Simulation summary

According to DFT (PBE), B2 HfCo has an atomic volume of 15.9 Å³/atom. In experiments on it, the volume is 15.84 Å³/atom (diffraction).
At the r²SCAN+D3 level, cubic SrF2 shows an elastic stiffness coefficient c33 of 130 GPa, an elastic stiffness coefficient c44 of 33.5 GPa and an elastic stiffness coefficient c66 of 33.5 GPa. Experimentally, it has a C44 of 31.7 GPa (single crystal).
At the RPBE level, LaB4 (space group P4/mbm) shows a formation energy of -0.56 eV atom⁻¹.
At the revPBE level, FePS3 (space group C2/m) (remark: the highest of several in any direction) shows an ω_LO(Γ) of 561 cm-1.
At the r²SCAN+rVV10 level, Tl3AsSe3 (space group R3m, no. 160) shows an E_coh of 2.97 eV atom⁻¹.
According to HSEsol, rhombohedral TiF3 (space group R-3c, no. 167) has an atomic volume of 14.9 Å³/atom. As measured, it has a volume of 14.53 Å³/atom (diffraction).
According to DFT (r2SCAN), B2 ScIr has an E_coh of 6.68 eV atom⁻¹.
At the rVV10 level, aluminum nitride (AlN) shows a unit cell dimension a of 3.137 Å and a length of lattice vector c of 5.041 Å. Experiment gives AlN (P63mc) a = 3.11, c = 4.98 Å (2H).
According to r²SCANh, chalcopyrite CuGaTe2 has a bulk elastic modulus of 55 GPa. As measured, CuGaTe2 (I-42d) has a bulk modulus of 44 GPa (chalcopyrite).
According to DFT (r2SCAN), B2 CoAl (space group Pm-3m) (remark: in its own antiferromagnetic order) has a net magnetic moment μ of 0.00 μB/atom.
According to optB88-vdW, B2 CsCl has an atomic volume of 34.5 Å³/atom. Experiment gives CsCl (Pm-3m) a volume of 35.04 Å³/atom (diffraction).
At the rev-vdW-DF2 level, θ-Fe4Al13 (space group C2/m, no. 12) shows a formation energy of -0.34 eV atom⁻¹.
At the optB86b-vdW level, ErPt2 Laves phase shows a formation energy of -1.12 eV atom⁻¹. In the lab, it shows a formation enthalpy of -323.3 kJ/mol (powder, direct synthesis calorimetry).
At the revTPSS level, rock-salt BaO (space group Fm-3m, no. 225) shows a bulk elastic modulus of 73 GPa. Experiment gives it a bulk modulus of 69 GPa (NaCl type, mean cation polyhedral modulus, equals crystal's by symmetry).
At the hybrid DFT (HSE06) level, lanthanum germanide (La5Ge3) (space group P6_3/mcm, no. 193) shows a unit cell dimension a of 9.027 Å and a length of lattice vector c of 6.951 Å. Measurements on it find a = 8.946, c = 6.893 Å (polycrystal, powder X-ray diffraction).
At the r²SCAN+rVV10 level, cesium cadmium telluride (Cs2Cd3Te4) (space group Ibam, no. 72) shows an E_coh of 2.60 eV atom⁻¹.